Computed values

## KVSe2 [R3m]
GGA-PBE results
density of states within about 0.2 eV of the Fermi energy: 1.068 states/eV per atom
average electron speed at the Fermi level: 0.933 10⁵ m/s
spin polarization around the Fermi energy: 100 %
maximum local spin moment: 1.936 Bohr magnetons

## Na2Mg5Sn3 [I4/mmm]
GGA-PBEsol results
remark: doubtful
density of states within about 0.2 eV of the Fermi energy: 0.300 states/eV per atom

## WZrSi2 [Pmc21]
DFT-LDA results
density of states within about 0.2 eV of the Fermi energy: 0.687 states/eV per atom

## CdSiSeTe2 [R3m]
PBE+rVV10L results
remark: doubtful: the k-mesh, or the interpolation on it, may be too coarse
density of states within about 0.2 eV of the Fermi energy: 0.456 states/eV per atom

## NbSSe [No. 164]
r2SCAN meta-GGA results
density of states within about 0.2 eV of the Fermi energy: 0.854 states/eV per atom

## CrTaO4 [Cmmm], on the lattice of CrVO4
RPBE results
density of states within about 0.2 eV of the Fermi energy: 0.157 states/eV per atom
spin polarization around the Fermi energy: 81.12 %
maximum local spin moment: 2.609 Bohr magnetons

## Cu2AgSn [Fm-3m], +0.75% biaxial strain in the (001) plane
GGA-PBEsol results
density of states within about 0.2 eV of the Fermi energy: 0.216 states/eV per atom
average electron speed at the Fermi level: 12.29 10⁵ m/s
energy relative to the unstrained structure: 0.286 meV per atom
average in-plane normal stress (+ tensile, − compressive): 0.305 GPa

## Ta2NbCN2 [No. 187], same cell size and shape as NbW2CN2
DFT-LDA results
density of states within about 0.2 eV of the Fermi energy: 0.360 states/eV per atom

## CuPt [No. 156], biaxially strained by +0.75% in the (0001) plane
RPBE results
density of states within about 0.2 eV of the Fermi energy: 0.559 states/eV per atom

## Al4Ba [No. 139], [001] axis strained uniaxially by +1.5%
GGA-PBEsol results
density of states within about 0.2 eV of the Fermi energy: 0.268 states/eV per atom
energy relative to the unstrained structure: 1.400 meV per atom
σ (uniaxial, tension positive): 1.361 GPa

## LiZrAu2 [Fm-3m], at 2 GPa
RPBE results
density of states within about 0.2 eV of the Fermi energy: 0.728 states/eV per atom
average electron speed at the Fermi level: 4.719 10⁵ m/s

## Al7Ni [No. 187], biaxially strained by +0.75% in the (0001) plane
BLYP results
density of states within about 0.2 eV of the Fermi energy: 0.416 states/eV per atom
energy relative to the unstrained structure: 0.435 meV per atom
average in-plane normal stress (+ tensile, − compressive): 0.691 GPa

## VReS2Te2 [P-6m2], +1.5% biaxial strain in the (0001) plane, other dimensions held
rev-vdW-DF2 results
density of states within about 0.2 eV of the Fermi energy: 0.781 states/eV per atom
energy relative to the unstrained structure: 5.077 meV per atom
average in-plane normal stress (+ tensile, − compressive): 2.269 GPa

## In2PtLu [No. 123]
WC results
density of states within about 0.2 eV of the Fermi energy: 0.537 states/eV per atom
average electron speed at the Fermi level: 6.957 10⁵ m/s

## In2Tl [No. 191], same cell size and shape as TlBi2
vdW-DF-cx results
density of states within about 0.2 eV of the Fermi energy: 0.540 states/eV per atom
average electron speed at the Fermi level: 9.045 10⁵ m/s

## AlLa3 [No. 194], same cell size and shape as Ce3Al
GGA-PBEsol results
density of states within about 0.2 eV of the Fermi energy: 1.125 states/eV per atom

## Ga3NPAs [No. 8], biaxially strained by +1% in the (001) plane
GGA-PBEsol results
density of states within about 0.2 eV of the Fermi energy: 0.014 states/eV per atom
energy relative to the unstrained structure: 1.838 meV per atom
average in-plane normal stress (+ tensile, − compressive): 1.700 GPa

## Hf2CN [No. 166], biaxially strained by +2% in the (11-20) plane
GGA-PBEsol results
density of states within about 0.2 eV of the Fermi energy: 0.231 states/eV per atom
average electron speed at the Fermi level: 8.826 10⁵ m/s
energy relative to the unstrained structure: 16.46 meV per atom
average in-plane normal stress (+ tensile, − compressive): 11.01 GPa

## SbB3N4 [No. 25], same cell size and shape as AlB3N4
PBE+D3(BJ) results
density of states within about 0.2 eV of the Fermi energy: 0.302 states/eV per atom

## CdHgPtGd [No. 216]
GGA-PBE results
density of states within about 0.2 eV of the Fermi energy: 0.601 states/eV per atom
average electron speed at the Fermi level: 6.602 10⁵ m/s
spin polarization around the Fermi energy: -1.47 %
maximum local spin moment: 6.802 Bohr magnetons

## WNbS4 [No. 8], [001] axis strained uniaxially by +1.6%
vdW-DF-C09 results
density of states within about 0.2 eV of the Fermi energy: 0.454 states/eV per atom

## BiIn2Ag2 [No. 8]
DFT-LDA results
remark: doubtful: it relaxed to a cell whose proportions differ from the given one's by over 8%
density of states within about 0.2 eV of the Fermi energy: 0.360 states/eV per atom

## WNi2Al [Fm-3m]
GGA-PBE results
density of states within about 0.2 eV of the Fermi energy: 0.669 states/eV per atom
average electron speed at the Fermi level: 3.822 10⁵ m/s
GH: 47.60 GPa
E_Hill: 132.9 GPa
c11: 228.5 GPa
c12: 203.6 GPa

## Zn3SSe2 [P-3m1]
r2SCAN+D4 results
remark: doubtful
density of states within about 0.2 eV of the Fermi energy: 0.202 states/eV per atom

## full-Heusler SnCo2Ti
vdW-DF-C09 results
remark: doubtful: the smearing may have much effect on the result
density of states within about 0.2 eV of the Fermi energy: 0.710 states/eV per atom
average electron speed at the Fermi level: 2.033 10⁵ m/s
spin polarization around the Fermi energy: -10.74 %
maximum local spin moment: 0.847 Bohr magnetons
lab value: ordered moment 1.03 μB (for Co, Moment per Co)

## CaCu5-type LaNi5 [P6/mmm], -1% biaxial strain in the (0001) plane
GGA-PBEsol results
density of states within about 0.2 eV of the Fermi energy: 0.994 states/eV per atom
spin polarization around the Fermi energy: -26.23 %
maximum local spin moment: 0.306 Bohr magnetons
energy relative to the unstrained structure: 2.497 meV per atom
average in-plane normal stress (+ tensile, − compressive): -2.855 GPa

## Sr2RuNbO6 [C2/m], -1% uniaxial strain along [010]
GGA-PBE results
density of states within about 0.2 eV of the Fermi energy: 0.315 states/eV per atom
spin polarization around the Fermi energy: -82.32 %
maximum local spin moment: 0.795 Bohr magnetons

## Ga3InN2As2 [No. 6], at 12 GPa
PBE+SOC results
density of states within about 0.2 eV of the Fermi energy: 0.104 states/eV per atom

## ZnPtTi2 [No. 99]
DFT-LDA results
density of states within about 0.2 eV of the Fermi energy: 0.637 states/eV per atom
average electron speed at the Fermi level: 3.157 10⁵ m/s

## NbZr2Hf2C3N2 [No. 44], biaxially strained by -4.5% in the (100) plane
GGA-PBEsol results
density of states within about 0.2 eV of the Fermi energy: 0.244 states/eV per atom
energy relative to the unstrained structure: 97.09 meV per atom
average in-plane normal stress (+ tensile, − compressive): -31.08 GPa

## MoZrN2 [No. 164], biaxially strained by -1.5% in the (11-20) plane
DFT-LDA results
density of states within about 0.2 eV of the Fermi energy: 0.331 states/eV per atom

## BiZn3PAs2 [No. 187]
GGA-PBEsol results
remark: doubtful
density of states within about 0.2 eV of the Fermi energy: 0.126 states/eV per atom